DFT results

[DFT-r2SCAN] β-molybdenum diboride, pressure: 2.5 GPa: computed band gap = 0.00 eV; vs lab value: MoB2 (phase not stated) at ambient pressure: band gap 0 eV (a metal, no gap)
[DFT-HSE06] Ca3 Se2 Te1 (space group P-3m1), pressure: 3 GPa: computed band gap = 2.18 eV
[HSEsol+SOC] Ag1 Ga3 (space group P4/mmm): computed band gap = 0.00 eV
[DFT-HSE06] Ga1 In5 P4 Sb2 (space group C222), [010] axis strained by +1%, remaining dimensions unchanged: computed band gap = 0.60 eV
[DFT-PBEsol] Sc2TiGeO7 (space group Cm): computed band gap = 4.18 eV
[PBEsol+SOC] ordered Sn0.25Ge1.75C (space group P3m1), -0.5% [11-20] uniaxial strain: computed band gap = 0.00 eV
[HISS] Ru1 Si1 V1 (space group I4mm), in the MoRuSi lattice: computed band gap = 0.00 eV
[DFT-HSE06] CdSiP2 (space group I-42d): computed band gap = 2.01 eV; vs lab value: band gap 2.15 eV (chalcopyrite)
[DFT-HSE06] Cs2CaCd2S4 (space group C2/m), +1.2% uniaxial strain along [100]: computed band gap = 3.00 eV
[DFT-PBEsol] Fe1 Ge1 K2 Te4 (space group I-42m) (remark: doubtful: the gap is so narrow that the bands may be crossed or inverted): computed band gap = 0.04 eV
[DFT-r2SCAN] Ca1 Cl2 I2 Rb2 (space group I4/mmm), -1% isotropic strain within the (001) plane: computed band gap = 4.87 eV
[GW (G0W0 from r²SCAN)] Ga2SeS2 (space group Cm): computed band gap = 2.34 eV
[r²SCAN+SOC] Hg1 K2 Se4 Sn1 (space group I-42m), pressure: 1 GPa: computed band gap = 1.87 eV; vs lab value: Hg1 K2 Se4 Sn1 (tetragonal) at ambient pressure: band gap 2.01 eV
[DFT-HSE06] ordered Ti0.75Zr0.25Ru (space group Pmmm): computed band gap = 0.00 eV
[DFT (LDA)] Al3 Ga3 P2 Sb4 (space group P3m1): computed band gap = 0.00 eV
[DFT-PBEsol] ordered In0.75Ga0.25As (space group P-4m2), in the In3GaSb4 lattice: computed band gap = 0.00 eV; vs lab value: unstrained In0.75Ga0.25As (alloy, F-43m): band gap 0.57 eV (13 K, photoluminescence)
[r²SCAN+rVV10] Mo2 Te6 Ti1 (space group C2/m), in the Zr2TiTe6 lattice: computed band gap = 0.00 eV
[GW (G0W0 from HSE06)] Cd6 Se1 Te5 (space group Cm): computed band gap = 1.57 eV
[DFT-PBEsol] AuNiSn (space group P4/nmm): computed band gap = 0.00 eV
[r²SCAN+D3(BJ)] Hf1 S4 Se2 Sn2 (space group Cm): computed band gap = 0.72 eV
[rSCAN] Ga4 N3 Sb1 (space group P3m1), in the Ga4N3As lattice: computed band gap = 0.00 eV
[DFT-HSE06] ordered Sc0.25In0.5Al0.25N (space group Pmm2): computed band gap = 2.21 eV
[AM05] MgHfO3 (magnesium hafnate) (space group R-3): computed band gap = 5.07 eV
[r²SCAN+D3(BJ)] Ti3S3SeTe2 (space group P31m): computed band gap = 0.00 eV